DFT results

monoclinic C6Cl2P2S4 [P2_1/c, No. 14] / rVV10 / average volume per atom 19.6 Å³/atom
HfSe3 [P21/m], -1% biaxial strain in the (001) plane / rev-vdW-DF2 / average volume per atom 23.0 Å³/atom
monoclinic vanadium(III) bromide [C2/m, No. 12] / r²SCAN+D3(BJ) / average volume per atom 27.1 Å³/atom
rhombohedral Ga2Y2Sc3N7 [R3m, No. 160], external pressure of 12 GPa / r²SCAN / average volume per atom 11.1 Å³/atom
rhombohedral MoLi3O3F3 [R3, No. 146] / HSE06 / average volume per atom 10.3 Å³/atom
monoclinic Ti4Pb2O9F2 [C2/m, No. 12], -2% isotropic strain within the (010) plane / PBEsol / average volume per atom 12.0 Å³/atom
HfTaZr [P3m1] / PBEsol / average volume per atom 20.2 Å³/atom
hexagonal Ge2Bi2Te5 [P-3m1, No. 164] / rev-vdW-DF2 / average volume per atom 31.2 Å³/atom
alpha-arsenic, +1% strain applied along the [1-100] axis / r²SCAN+D3(BJ) / average volume per atom 21.7 Å³/atom [experiment: unstrained As (R-3m): volume = 21.30 Å³/atom (4 K, diffraction)]
galena (lead sulfide) [Fm-3m, No. 225], +0.5% isotropic strain within the (110) plane / PET-MAD-S 1.6 (machine-learned potential) / average volume per atom 26.9 Å³/atom [experiment: unstrained PbS (Fm-3m): volume = 26.15 Å³/atom (diffraction)]
rhombohedral PdPtSi2 [R3m, No. 160] / TM / average volume per atom 14.1 Å³/atom
CdClI [Cm], Cm order with 50% unlike pairs / MACE-MPA-0+D3(BJ) (machine-learned potential) / average volume per atom 30.1 Å³/atom
tetragonal Cu2YO4 [I4_1/a, No. 88], -1.5% isotropic strain within the (001) plane / PBEsol / average volume per atom 10.5 Å³/atom
tetragonal Al6VTa [P4/mmm, No. 123] / r²SCAN / average volume per atom 15.0 Å³/atom
orthorhombic SnAu [Immm, No. 71] / PBEsol / average volume per atom 22.5 Å³/atom [experiment: SnAu (P63/mmc): volume = 22.35 Å³/atom (diffraction)]
orthorhombic CdPbSe2 [Pmc2_1, No. 26] / r²SCAN / average volume per atom 33.1 Å³/atom
cubic Mn2WNb [Fm-3m, No. 225] / optB86b-vdW / average volume per atom 13.6 Å³/atom
tetragonal CHN [I4mm, No. 107], external pressure of 4 GPa / rVV10 / average volume per atom 10.0 Å³/atom
rhombohedral Nb4Ta3C2N5 [R3m, No. 160], external pressure of 12 GPa / MACE-MPA-0 (machine-learned potential) / average volume per atom 10.8 Å³/atom
rock salt thallium chloride [Fm-3m, No. 225], -2% isotropic strain within the (110) plane / AM05 / average volume per atom 32.6 Å³/atom [experiment: unstrained TlCl (Pm-3m): volume = 29.68 Å³/atom (diffraction)]
monoclinic Ni2Cu3Mo5 [Cm, No. 8], external pressure of 10 GPa / HSE06 / average volume per atom 12.9 Å³/atom
monoclinic AgAu5Pd6 [P2/m, No. 10] / r²SCAN / average volume per atom 16.1 Å³/atom
orthorhombic CuNiCoNb [Pmmm, No. 47] / LDA / average volume per atom 12.0 Å³/atom
orthorhombic manganese sulfate [Cmcm, No. 63], -1.2% isotropic strain within the (001) plane / PET-OMat-S (machine-learned potential) / average volume per atom 12.5 Å³/atom [experiment: unstrained MnSO4 (Cmcm): volume = 12.09 Å³/atom (diffraction)]